When Ba2ZrTiSe6 (space group Pmm2, No. 25) is calculated with PBE, the density is 5.249 g/cm³, the mean distance to the nearest neighbour is 2.732 Å, the lattice constant a is 5.186 Å, the lattice constant b is 10.26 Å, the lattice constant c is 5.280 Å and the mean distance from the Se site to its first shell of neighbours is 2.582 Å.
We ran PBEsol+D3(BJ) on CsAg3S2 (space group C2/m, No. 12) and found that its volume is 22 Å³/atom. Experimentally, it has a volume of 24.09 Å³/atom (diffraction).
We ran PBE on Li2MnTa3O8 (space group R3m, No. 160) (+1% uniaxial strain along [0001]) and found that its volume is 12 Å³/atom.
We ran r2SCAN on K2CuSb (space group Cmcm) (-1% biaxial strain in the (001) plane) and found that its mean electron effective mass is 0.44 m_e.
When rock-salt TiN (space group Fm-3m) is calculated with r2SCAN, the density of states within about 0.2 eV of the Fermi level is 0.411 states/eV per atom and the mean Fermi velocity is 7.256 10⁵ m/s.
When Ga2AlPAs2 (space group I-4m2, No. 119) is calculated with r2SCAN+D3(BJ), the hole mass (harmonic mean over directions) is 0.210 m_e.
We ran r2SCAN on Sc2AlN3 (space group Immm, No. 71) and found that its shear modulus (Hill average) is 162.9 GPa, its Young's modulus (Hill average) is 393.6 GPa, its Poisson's ratio (Hill average) is 0.208, its longitudinal speed of sound in a polycrystal is 10.26 km/s and its transverse speed of sound in a polycrystal is 6.230 km/s.
We ran r2SCAN on ThInTe (space group P4/nmm) and found that its density of states within about 0.2 eV of the Fermi level is 0.546 states/eV per atom, its shear modulus (Hill average) is 35.98 GPa, its Young's modulus (Hill average) is 92.28 GPa, its elastic constant C11 is 110.5 GPa, its elastic constant C12 is 72.43 GPa and its elastic constant C13 is 47.70 GPa.
We ran SevenNet-0 (machine-learned potential) on SnC (space group P6_3mc, No. 186) (+2% biaxial strain in the (0001) plane) and found that its volume is 17 Å³/atom.
We ran LDA on BeZn3Te4 (space group P3m1, No. 156) and found that its theoretical smallest direct gap is 1.437 eV.
When K2PdC2 (space group P-3m1) (on the lattice of Rb2PdC2) is calculated with HSE06@PBE, the theoretical band gap is 2.2 eV. Measurements on K2PdC2 (P-3m1) find an optical gap of 2.55 eV (at the absorption edge's inflection point, at an unstated temperature, by diffuse reflectance, on a powder).
We ran LDA on zinc-blende SiGe (-1% uniaxial strain along [111]) and found that its lowest optical phonon at the zone centre (negative if imaginary) is 417.8 cm⁻¹.